Calculated properties

Crystal	Symmetry	Theory	Atomic volume [Å³ per atom]	experimental value
MnIrBe2	Fm-3m, cubic	r²SCAN	10.7	-
Gd2IrGe	Amm2, orthorhombic	r²SCAN	22.7	-
Na3InF6	P21/c	GGA-PBE	14.3	-
NaLi4Ba	P63mc, hexagonal	r²SCAN	31.4	-
RbBiMgNiO6	P312, trigonal	r2SCAN+rVV10	15.8	-
Rb2SiBrF5	I4mm	r2SCAN+rVV10	18.6	-
LaSc2N3	P-3m1, trigonal	r²SCAN	13.6	-
alpha-NaCoO2	-	r2SCAN+U	9.3	-
BaTaNbO6	P312, trigonal	r²SCAN	15.6	-
CsNa2I3	Immm, orthorhombic	r2SCAN+rVV10	41.5	-
Cs2CuBeF6	P21/m, monoclinic	r²SCAN	21.0	-
ordered Sr2NI0.5Br0.5	R-3m, rhombohedral	r2SCAN+rVV10	25.4	-
Li5SbS4	P21/m, monoclinic	r²SCAN	18.4	-
VMnCoAl	P42/mmc	r²SCAN	12.3	-
Cs2SrAu4	Pbam, orthorhombic	GGA-PBE	40.8	-
CaAlBO4	P1, triclinic	r²SCAN	10.8	CaAlBO4 (Ccc2): volume = 12.89 Å³/atom (diffraction)